First-principles data

CaSn2Bi2 in R-3m, -2% biaxial strain in the (10-10) plane by DFT (LDA) -> cell volume per atom 29.7 A^3/atom
monoclinic Al₇P₆Sb in Cm, no. 8, uniaxially strained by -0.75% along [010] by DFT-r2SCAN -> cell volume per atom 21.5 A^3/atom
triclinic SrCaTi₄O₁₀ in P1, no. 1, biaxially strained by -1% in the (100) plane by DFT-HSE06 -> cell volume per atom 12.9 A^3/atom
monoclinic PdNi₂AuIn₆ in Pm, no. 6 by DFT-PBEsol -> cell volume per atom 19.0 A^3/atom
tetragonal Ge in P4₃2₁2, no. 96, biaxially strained by +1% in the (001) plane by Tersoff (force field) -> cell volume per atom 22.0 A^3/atom; vs measured: unstrained Ge (P43212): volume 20.45 Å³/atom (diffraction)
triclinic C₂H₈ClNOSi in P1̄, no. 2 by r²SCAN+rVV10 -> cell volume per atom 10.4 A^3/atom
rhombohedral AuIn₂Bi in R3m, no. 160 by SevenNet-0 (machine-learned potential) -> cell volume per atom 27.5 A^3/atom
rhombohedral MoTlF₆ in R3̄, no. 148 by MS-B86bl -> cell volume per atom 26.1 A^3/atom
hexagonal Mn₃Ir in P6₃/mmc, no. 194, 2 GPa by SevenNet-l3i5 (machine-learned potential) -> cell volume per atom 11.7 A^3/atom
monoclinic Fe₂Co₇Ni₃ in Cm, no. 8 by SevenNet-0 (machine-learned potential) -> cell volume per atom 11.0 A^3/atom
monoclinic PbCd₂ZnSe₄ in Cm, no. 8, biaxially strained by -0.8% in the (010) plane by MACE-MPA-0 (machine-learned potential) -> cell volume per atom 30.1 A^3/atom
monoclinic LiCuGa₂Se₂S₂ in C2, no. 5 by DFT-r2SCAN (remark: doubtful: two programs disagree under PBEsol) -> cell volume per atom 20.7 A^3/atom
orthorhombic YZnGa in Imm2, no. 44 by PET-MAD-S 1.6 (machine-learned potential) (remark: doubtful) -> cell volume per atom 20.2 A^3/atom
MgZrPd in P-62m by DFT-PBEsol -> cell volume per atom 18.5 A^3/atom
cubic TiS₂, biaxially strained by +1% in the (110) plane by r²SCAN-L -> cell volume per atom 19.8 A^3/atom; vs measured: unstrained TiS2 (C2/m): volume 39.12 Å³/atom (diffraction)
ZrTaSTe3 in P3m1, -1.5% biaxial strain in the (0001) plane by HSE06+D3(BJ) -> cell volume per atom 23.6 A^3/atom